MgGeSi$_{2}$O$_{6}$ (R3, #146), 2D slab, N = 2 layers / DFT (LDA) / calculated band gap: 2.51 eV
ScNi2Si2 (I4/mmm), (100) surface, 3.8 Å film / DFT-PBE / calculated band gap: 0.00 eV
BaCaZrHfO$_{6}$ (F-43m, #216) / DFT-PBEsol / calculated band gap: 3.39 eV
Ta$_{2}$CS, thin (11-20)-oriented layer, around 8 Å in thickness, indices relative to the ordered structure's axes / r²SCAN+SOC / calculated band gap: 0.00 eV
InI (Cmcm), (001) surface, 14.1 Å film / BLYP / calculated band gap: 1.66 eV
MgGeO$_{3}$ (C2/m, #12) / revPBE / calculated band gap: 2.40 eV [lab value: MgGeO3 (Pbca): optical gap 5.68 eV (polycrystal, 295 K, diffuse reflectance)]
ZrTa$_{2}$C$_{3}$(10-10) (P-3m1, #164), 8.4 Å thick film / DFT-PBE / calculated band gap: 0.00 eV
GaTe, sheet / HSE06@PBE / calculated band gap: 2.20 eV
ordered Sn$_{0.5}$Si$_{0.5}$O$_{2}$(010) (Cmmm, #65), 12.9 Å thick film / HSE06@PBE / calculated band gap: 3.25 eV
In2Ga2AlAs5 (Cm), (010) surface, 8.2 Å film / PW91 / calculated band gap: 1.19 eV
B1 AlN / DFT-HSE06 / calculated band gap: 5.93 eV [lab value: AlN (hexagonal): band gap 6.2 eV (300 K, direct)]
Cd3Hg2Se5 (I-4m2), (100) surface, 8.7 Å film / DFT (LDA) / calculated band gap: 1.09 eV
periclase (MgO) / PBE0@PBE / calculated band gap: 6.87 eV [lab value: band gap 7.8 eV (magnesia)]
Ag2O, (111) film, about 11 Å thick, with Se for the outermost O / HSE06+D3(BJ) / calculated band gap: 1.75 eV
CdMg$_{2}$Zn$_{2}$O$_{5}$ (Cm, #8) / HSE06@PBE / calculated band gap: 2.68 eV
ordered Ge$_{0.5}$Si$_{0.5}$O$_{2}$ (P2$_{1}$/c, #14) / HSE06@PBE / calculated band gap: 4.96 eV
cubic diamond (C), (111) facet, 10.3 Å thick hydrogen-passivated film / HSE06@PBE / calculated band gap: 3.46 eV [lab value: bulk C (diamond, Fd-3m): band gap 5.48 eV (CVD)]
rock-salt LuSe (Fm-3m), (110) surface, 8.0 Å film / PBE+D4 / calculated band gap: 0.00 eV
Y3Sc2InN6 (Cm) / DFT-r2SCAN / calculated band gap: 1.03 eV
SnGe$_{2}$STe$_{2}$ (Cm, #8) / AM05 / calculated band gap: 0.58 eV
PbZnSSe(10-10) (P6$_{3}$mc, #186), 10.2 Å thick film / DFT-PBE / calculated band gap: 1.29 eV
LiSbS2 (C2/c) / DFT-PBEsol / calculated band gap: 0.00 eV
In5N2As3 (R3m), (11-20) surface, 4.0 Å film / DFT-PBEsol / calculated band gap: 1.40 eV
SnGe$_{2}$Se$_{3}$(11-20) (P3m1, #156), 8.0 Å thick film / AM05 / calculated band gap: 0.77 eV